Within r²SCAN+rVV10, CuWNO₆ (P1̄) is found to have an E_f of -1.24 eV per atom.

Ra₂BaIrO₆ (I4/m) was studied in r2SCAN meta-GGA (remark: the magnetic order is undecided), where its max. atomic moment equals 1.20 Bohr magnetons, its μ0M equals 0.04 T and its energetic preference for ferromagnetism over the lowest-lying alternative ordering equals -30 meV per magnetic atom.

Within r2SCAN meta-GGA, LaAlO₃ (I4/mcm) (plane: (0 0 1), along: 1 0 0) is found to have a peak shear stress of the perfect crystal on (001) along the a axis of 34.3 GPa and a shear strain corresponding to the ideal shear strength of 30 %.

Within HSE06 hybrid DFT, MgZnScAlS₅ (P3m1) is found to have a calculated minimum direct band gap of 1.96 eV.

AgPF₆ (Fm3̄m) was studied in AFQMC on cohesion (against r²SCAN), where its cohesive energy correction ΔE_coh from AFQMC equals -0.04 eV per atom.

MnPO₄ (C2/c) was studied in a test of r²SCAN+U's magnetic order (no splitting calculated), where its average altermagnetic spin splitting (HSE06) equals 0.000 eV.

The (202̄1) face of Ni₆Si₂B (P6̄2m) (non-spin-polarized) was studied in r2SCAN meta-GGA, where its vacuum work function equals 4.93 eV.

Within r²SCAN+U, TiTcO4 (P2/c) is found to have a G-modulus of 95 GPa and an E-modulus of 251 GPa.

Within r²SCAN+U, Cu₂GeO₄ (P4/nmm) is found to have a max. atomic moment of 0.67 Bohr magnetons, a μ0M of 0.00 T and an energetic preference for ferromagnetism over the lowest-lying alternative ordering of -44.4 meV per magnetic atom. In the lab, Cu2GeO4 (I41/amd) shows an ordered moment of 0.89 μB (for Cu, 2 K, neutron powder diffraction).

Within r²SCAN+U, ZnSc2CrO6 (C2/c) is found to have a max. atomic moment of 1.75 Bohr magnetons, a μ0M of 0.21 T and an energetic preference for ferromagnetism over the lowest-lying alternative ordering of 1 meV per magnetic atom.

HgMnTe (P4/nmm) was studied in HSE06 hybrid DFT, where its calculated minimum direct band gap equals 1.91 eV, its calculated fundamental gap including spin–orbit effects equals 1.45 eV, its density equals 6.10 g/cm³ and its formation energy with respect to competing phases equals 31 meV per atom.

YCu₄Au (F4̄3m) was studied in r2SCAN meta-GGA, where its E_f equals -0.34 eV per atom.

Within r²SCAN+U, CaNiMoO₆ (P1̄) is found to have a density of 4.31 g/cm³ and a formation energy with respect to competing phases of 189 meV per atom.

Within r²SCAN+rVV10, Al₂SbAs (P4̄m2) is found to have a net magnetic moment μ of 0.00 μB/atom.

Within r2SCAN meta-GGA, LaPtSb (F4̄3m) is found to have a V/N of 26.7 Å³/atom.

LiYF4 (I41/a) was studied in r2SCAN meta-GGA, where its density equals 4.00 g/cm³, its formation energy with respect to competing phases equals -10 meV per atom and its cohesion energy equals 5.59 eV per atom. Experiment gives it a density of 3.99 g/cm³ (scheelite).

The (011̄3) face of MnCu₄Ga (P3̄m1) was studied in r2SCAN meta-GGA, where its γ_surf equals 1.14 J/m^2.

V₂S₃ (C2/c) was studied in r2SCAN meta-GGA, where its density equals 3.83 g/cm³, its formation energy with respect to competing phases equals 27 meV per atom, its cohesion energy equals 4.84 eV per atom and its electronic DOS g(EF) equals 0.39 per eV per atom. Experiment gives V2S3 (monoclinic) a density of 4.7 g/cm³.

FeCoRhSbAs₄ (Cc) was studied in r²SCAN+rVV10, where its density equals 7.81 g/cm³, its formation energy with respect to competing phases equals 187 meV per atom, its cohesion energy equals 4.03 eV per atom and its electronic DOS g(EF) equals 0.32 per eV per atom.

Within r²SCAN+rVV10, PNO5 (P21) is found to have an E_f of -1.17 eV per atom.

Within r2SCAN meta-GGA, Ce₃EuErN₅ (P2₁/m) is found to have a formation energy with respect to competing phases of 16 meV per atom and an electronic DOS g(EF) of 0.74 per eV per atom.

ZnTe was studied in AMSET (on r²SCAN's bands), where its electron drift mobility in the PV cell equals 710.7 cm² V⁻¹ s⁻¹ and its μh in the photovoltaic cell equals 103.3 cm² V⁻¹ s⁻¹.

Within r2SCAN meta-GGA, Sc₃GaO₄ (R3) is found to have an E_f of -3.21 eV per atom.

Ag₂InAs (Pmm2) was studied in r²SCAN+rVV10, where its V/N equals 22.5 Å³/atom.